tetragonal Cr₂CeSi₂C in P4/mmm; r²SCAN; plasma frequency ω_p: 2.68 eV; r.m.s. Fermi speed: 2.30 ×10⁵ m/s; ρ_0λ product: 17.1 ×10⁻¹⁶ Ω m²; minimum plasma frequency: 2.39 eV; ω_p,max: 2.82 eV; best-axis ρλ: 15.5 ×10⁻¹⁶ Ω m²
thortveitite-type Cu₂As₂O₇; r2SCAN+U; T_N: 33 K; magnetic ordering temperature in the mean-field approximation: 56 K; Weiss temperature θ_W: -52 K; magnon band width: 29 meV; maximum spin-wave velocity: 11 km s⁻¹; velocity of the slowest spin waves: 5.7 km s⁻¹ [experimental value: Cu2As2O7 (C2/c): Néel temperature 10 K (roughly, from the magnetic susceptibility, on a single crystal)]